Computed values

Within DFT-LDA, Ga2Te5 [C2/m] (remark: doubtful: the gap is so narrow that the bands may be crossed or inverted) is found to have a calculated bandgap of 0.14 eV. Measurements on Ga2Te5 (I4/m) find a smallest direct gap of 1.36 eV (film, optical absorption corrected for scattering).

A film, in (10-10) orientation, of TiV2 (approximately 13 Å thick, with Nb on the outermost V sites) was studied in r²SCAN, where its calculated bandgap equals 0.00 eV.

Within r²SCAN+D3(BJ), an ultrathin sheet of HfTaS3Se [Pm] (2 ML) is found to have a calculated bandgap of 0.00 eV.

Within HISS, a film, in (110) orientation, of Cr4Al (around 9 Å thick, {310} surface in the parent cubic setting, substitutional V on the outermost Cr sites) is found to have a calculated bandgap of 0.00 eV.

Ta2CN(110) [Cmc2_1] (4.1 Å slab) was studied in HISS, where its calculated bandgap equals 0.00 eV.

Within HSE06+D3(BJ), In5Ga3S8 [Cm] is found to have a calculated bandgap of 1.72 eV.

Within HSE, B2 FeSi is found to have a calculated bandgap of 0.00 eV. Experiment gives FeSi (cubic B20, P213) a band gap of 0.07 eV (single crystal, infrared reflectivity).

MgZrRh(001) [Pnma] (8.2 Å slab) was studied in HSE, where its calculated bandgap equals 0.00 eV.